Simulation summary

GGA-PBE predicts that Al3Ni2Co (space group P4/mmm, #123) (+6.75% [100]/[001] shear strain) has a density of states within about 0.2 eV of the Fermi level of 0.476 states/eV per atom, an energy relative to the unstrained cell of 22.92 meV/atom and a shear stress of 9.052 GPa.

CHGNet 0.3.0 (machine-learned potential) gives NbN (space group I41md) a shear modulus (Hill average) of 78.54 GPa, a Young's modulus (Hill average) of 222.4 GPa, an elastic constant C11 of 666.8 GPa, an elastic constant C12 of 401.3 GPa, an elastic constant C13 of 374.6 GPa and an elastic constant C33 of 457.8 GPa. When NbN (hexagonal epsilon-NbN, P63/mmc) is measured, the shear modulus is 200.5 GPa (ceramic, 300 K, ultrasonic interferometry). When NbN (hexagonal) is measured, the Young's modulus is 480 GPa.